{"compound": "monoclinic Mn2AlSb", "space_group": "P2_1, #4", "system": "cell parameters taken from Mn2AlAs", "method": "DFT (PBE)", "net spin moment [μ_B/atom]": 0.86}
{"compound": "orthorhombic PbSi3C2Ge2", "space_group": "Cmm2, #35", "system": "-3% uniaxial strain parallel to [001]", "method": "WC", "DOS within ~0.2 eV of E_F [states/eV per atom]": 0.273}
{"compound": "rhombohedral CdPO3", "space_group": "R3, #146", "system": "+1.2% uniaxial strain parallel to [0001]", "method": "DFT (PBEsol)", "remark": "doubtful", "m_h* (harmonic average over directions) [m_0]": 5.416}
{"compound": "monoclinic SnGe5Se6", "space_group": "Pm, #6", "system": "-0.5% (001) biaxial strain", "method": "PET-OMat-S (machine-learned potential)", "volume per atom [Å^3/atom]": 24.5}
{"compound": "Cd2InAsO2", "space_group": "I4/mmm", "method": "DFT (r2SCAN)", "remark": "doubtful: it includes the strain energy of another functional's geometry", "formation energy [eV atom⁻¹]": -0.73}
{"compound": "Ti3NbAl2C2", "space_group": "P-6m2", "method": "DFT (PBE)", "DOS within ~0.4 eV of E_F [states/eV per atom]": 0.363}
{"compound": "fcc Fe", "space_group": "Fm-3m", "method": "DFT (r2SCAN)", "remark": "not the ground state", "electronic DOS g(E_F) [states/eV per atom]": 0.764, "⟨v_F⟩ [10⁵ m/s]": 4.653, "spin polarisation of the electronic states near the Fermi level [%]": -65.75, "largest on-site spin moment [μ_B]": 2.951, "expt.": "ordered moment = 0.7 μB (γ (fcc), for Fe, approximate, metastable γ-Fe at low temperature)"}
{"compound": "TiMoS4", "space_group": "P-6m2", "system": "+1.5% biaxial strain in the (0001) plane", "method": "r²SCAN+D3(BJ)", "remark": "doubtful", "DOS within ~0.2 eV of E_F [states/eV per atom]": 0.171}
{"compound": "rock-salt BaSe", "space_group": "Fm-3m, #225", "method": "DFT (r2SCAN)", "volume per atom [Å^3/atom]": 36.7, "expt.": "volume = 35.94 Å³/atom (diffraction)"}
{"compound": "orthorhombic AlGaAs2", "space_group": "Pmc2_1, #26", "method": "SevenNet-l3i5 (machine-learned potential)", "energy difference ΔE with respect to the Pm ordered configuration [meV/atom]": -0.437}
{"compound": "monoclinic Zr2As3PS12", "space_group": "Pm, #6", "method": "r²SCAN+D3(BJ)", "calculated E_g [eV]": 1.47}
{"compound": "cubic HfSiO4", "space_group": "F-43m, #216", "system": "+1% (111) biaxial strain", "method": "DFT (PBE)", "remark": "without LO-TO splitting", "ω_max(Γ) [cm⁻¹]": 1043, "expt.": "unstrained HfSiO4 (I41/amd): highest zone-centre phonon = 1018 cm⁻¹ (Raman spectroscopy)"}